Computed values

Calculations on Rb2HgF4 [I4/mmm, no. 139] with DFT (r2SCAN) yield a mean atomic volume of 21 A^3/atom.

With revPBE, we obtain for 3R-copper indium oxide a CBM effective mass of 0.50 m₀.

Calculations on ScMnB4 [Pbam, no. 55] with DFT (PBE) yield a magnetic moment of 0.1 μB per atom.

With DFT (PBEsol), we obtain for KNaSbNbO6 [F-43m, no. 216] a calculated minimum vertical band gap of 2.261 eV.

Calculations on YSc2InN4 [P2/m] with DFT (PBEsol) yield a bulk modulus K of 190 GPa.

Calculations on ordered Mg0.5Zn0.5O [R3m, no. 160] (biaxially strained by -0.8% in the (0001) plane) with DFT (PBEsol) yield a mean atomic volume of 12 A^3/atom.

Calculations on AgPd2FeO4 [C2/m, no. 12] with CHGNet 0.3.0 (machine-learned potential) yield a mean atomic volume of 14 A^3/atom.

Calculations on ScVSi2S2 [P4mm, no. 99] with SevenNet-l3i5 (machine-learned potential) yield a second-order elastic constant C44 of 39.27 GPa, an isotropic Poisson ratio (VRH) of 0.303, an isotropic aggregate V_P of 6.378 km s⁻¹, a shear sound speed (polycrystalline) of 3.393 km s⁻¹ and an elastic Debye temperature θ_D of 446.5 K.

With DFT (PBE), we obtain for ordered Sc0.5In0.5N [R-3m, no. 166] (biaxially strained by +2% in the (10-10) plane) a lowest ω_opt(Γ) (< 0 if imaginary) of 101.9 cm-1.

With DFT (PBEsol), we obtain for cubic strontium fluoride (+1% (110) biaxial strain, out-of-plane dimension fixed) (remark: without LO-TO splitting) a highest phonon wavenumber at q = 0 (without LO–TO splitting) of 276 cm-1. Measurements on unstrained SrF2 (fluorite, Fm-3m) find a highest zone-centre phonon of 383 cm⁻¹ (300 K).

Calculations on Sr2HfSnSe6 [P4/mmm] (at 2.5 GPa) with DFT (PBE) yield a mean atomic volume of 28 A^3/atom.

Calculations on BaAlSiH [P3m1, no. 156] (biaxially strained by -2.4% in the (0001) plane) with DFT (PBEsol) yield a lattice strain perpendicular to the (0001) planes of 2.059 %.

With DFT (PBEsol), we obtain for brookite (titanium dioxide) (biaxially strained by +1% in the (001) plane) a mean atomic volume of 11 A^3/atom. In experiments on unstrained TiO2 (Pbca), the volume is 10.72 Å³/atom (diffraction).

With DFT (PBEsol), we obtain for NiAs-type titanium monoantimonide a mean atomic volume of 21 A^3/atom. Experiment gives it a volume of 22.91 Å³/atom (diffraction).

Calculations on NbW2MoSi8 [Cmmm, no. 65] (biaxially strained by -1.5% in the (100) plane) with PET-OMat-S (machine-learned potential) yield a strain energy per atom of 10.30 meV per atom and a mean in-plane stress σ_∥ (positive = tensile) of -8.272 GPa.

Calculations on Sn8S3Se5 [C2/m] with PET-MAD-S 1.6 (machine-learned potential) (remark: without LO-TO splitting) yield a highest phonon wavenumber at q = 0 (without LO–TO splitting) of 167 cm-1.